Computed values

Formula; Space group; Case; experiment; Theory; Remark; Result
SrCaIrGaO6; Cm; -1% uniaxial strain along [001]; -; HSE; -; largest on-site spin moment 1.228 μB
murdochite-type Mg6MnO8; -; uniaxial [001] strain of +1%; -; PBE0-1/3; -; largest on-site spin moment 3.045 μB
SrVAlS4; P4/nbm; -; -; N12; -; largest on-site spin moment 1.763 μB
RuGe; P6/mmm; keeping the FeGe lattice; -; GGA-PBEsol; -; largest on-site spin moment 0.000 μB
CaMnF6; P312; -; -; HSE; -; largest on-site spin moment 2.877 μB
hexagonal CsNiF3; P63/mmc; spins alternating (0001) planes; CsNiF3 (P63/mmc): ordered moment 2.26 μB (for Ni, neutron diffraction); r²SCAN; -; "largest on-site spin moment 1.737 μB; relative energy E_rel (FM-initialized state taken as zero) 8.64 meV per Ni atom"
GdY3Ti4O12; Pm; -; -; HSE; not the ground state; largest on-site spin moment 6.953 μB
alpha-O; C2/m; -4.5% biaxial strain in the (100) plane; -; MN15-L; -; largest on-site spin moment 0.840 μB
NpBi; Fm-3m; -; ordered moment 2.48 μB (for Np, neutron diffraction); r²SCAN; -; largest on-site spin moment 3.914 μB
Ti3VO8; Immm; (100) biaxial strain, ε∥ = +1.5%, ε⊥ = 0; -; HSE; -; largest on-site spin moment 0.989 μB
SrLaVO4; I4mm; -; -; HISS; -; largest on-site spin moment 1.603 μB
Sr2FeCuO4; C2/m; under 4.5 GPa pressure; -; GGA-PBEsol; -; largest on-site spin moment 2.358 μB
TlAgMnSnCl6; R3; -; -; HSE; -; "largest on-site spin moment 4.565 μB; median energy of optical excitations 8.121 eV"
Hf2TiIrO8; C2/m; -3% biaxial strain in the (001) plane; -; HSE; -; largest on-site spin moment 0.722 μB
manganese(II) telluride; P63/mmc; -; ordered moment 4.62 μB (for Mn, at 2 K, by neutron diffraction, on a single crystal); HSE; not the ground state; largest on-site spin moment 4.286 μB
silver iron oxide; P63/mmc; 90° magnetic spiral; -; WC; -; "largest on-site spin moment 0.992 μB; energy difference E − E(ferromagnetic start) 8.459 meV per Fe atom"
BiGa2FeO6; R3; on the lattice of BiIn2FeO6; -; r2SCAN+rVV10; -; largest on-site spin moment 3.960 μB
RbRuO3; P21/c; keeping the KRuO3 lattice; -; GGA-PBEsol; doubtful; largest on-site spin moment 0.462 μB
SrCu3Ge4O12; Im-3; (001) biaxial strain, ε = +1%; -; HSE; -; "largest on-site spin moment 0.740 μB; energy difference ΔE with respect to the unstrained lattice 2.538 meV atom⁻¹; mean biaxial stress (tension positive) 4.481 GPa"
CrMn2I6; C2/m; (001) biaxial strain, ε = -0.5%; -; HSE; -; largest on-site spin moment 4.540 μB
Pu2O2Se; P-3m1; -; -; GGA-PBEsol; -; largest on-site spin moment 4.235 μB
Co3Sn2Sb; P4/mmm; -; -; PBEsol+SOC; -; "largest on-site spin moment 0.701 μB; maximum absolute site-resolved orbital moment m_orb 0.051 μB"
La2CrAlO6; P4/mmm; keeping the Ac2CrAlO6 lattice; -; mTASK; -; largest on-site spin moment 2.998 μB
Ba2UCrO6; Fm-3m; -; -; PBEsol+SOC; -; "largest on-site spin moment 2.625 μB; maximum absolute site-resolved orbital moment m_orb 0.739 μB"